Relaxed structures from a DFT study of GaP (F-43m) with O on 6.25% of the P sites (1.5×10²¹ cm⁻³); periodic array of neutral dopants, at the undoped r2SCAN lattice

They can include metastable forms, forms that only their symmetry keeps from distorting, and reference structures, such as a clean host or a free molecule. Many lattices were held, and may come from another functional.

A doped cell (Ga16P15O), relaxed in r2SCAN on the undoped crystal's lattice:
{"group": "I-43m", "cell": {"a": 10.904}, "sites": [["Ga", "8c", 0.1138, 0.1138, 0.8862], ["Ga", "24g", 0.125, 0.3732, 0.6268], ["O", "2a", 0, 0, 0], ["P", "6b", 0, 0, 0.5], ["P", "24g", 0.0004, 0.2464, 0.2464]]}
